Calculated properties

GW (G₀W₀@PBE) predicts that Pb₂ZrTiS₆ (Amm2) has a theoretical E_g^dir of 1.782 eV.

PBEsol predicts that HfPdCo₂Si₄ (Pm) (at 8 GPa) has a V/N of 12.8 A^3/atom.

MACE-MPA-0 (machine-learned potential) gives TaWTiN₃ (P6̄2c) an enthalpy of formation of -0.90 eV per atom.

PBE+D3 predicts that Ga2SeS (P-6m2) has a V/N of 23.5 A^3/atom.

PBEsol predicts that vacancy-ordered double perovskite potassium hexachlorostannate (Fm3̄m) (+2% [111] uniaxial strain, lateral dimensions fixed) has a strain energy per atom of 0.579 meV atom⁻¹ and a uniaxial stress σ (positive in tension) of 0.476 GPa.

PBE gives B1 lanthanum arsenide a V/N of 29.7 A^3/atom. Measurements on LaAs (Fm-3m) find a volume of 29.09 Å³/atom (diffraction).

HSE06 predicts that WMoSeTe₃ (P3m1) has a theoretical E_g^dir of 1.107 eV.

PBE+D3(BJ) gives GeSi₅C₅Sn (Pm) ((001)-plane biaxial strain: -1%) an average DOS within approximately ±0.4 eV of the Fermi level of 0.116 states/eV per atom, a strain energy per atom of 2.784 meV atom⁻¹ and an average in-plane stress (tensile positive) of -3.343 GPa.

PBE+SOC gives InGa₂P₃ (I4̄m2) an electron effective mass m* of 0.12 m_0.

MACE-MPA-0 (machine-learned potential) gives CaF2-type nickel disilicide (uniaxial [001] strain of -1.2%) a V/N of 13.4 A^3/atom. Experimentally, unstrained NiSi2 (Fm-3m) has a volume of 13.17 Å³/atom (diffraction).

HSE03 gives Sc₂MgCdAl₂O₈ (Pm) a theoretical E_g^dir of 4.508 eV.

PBEsol gives LaScHf₂O₇ (C2) (+1.6% [010] uniaxial strain, lateral dimensions fixed) a nearest-neighbor distance averaged over all atoms of 2.011 angstrom, a shortest O–neighbor distance in the first coordination shell of 1.956 angstrom and a longest O–X distance (X = first-shell neighbor) of 2.285 angstrom.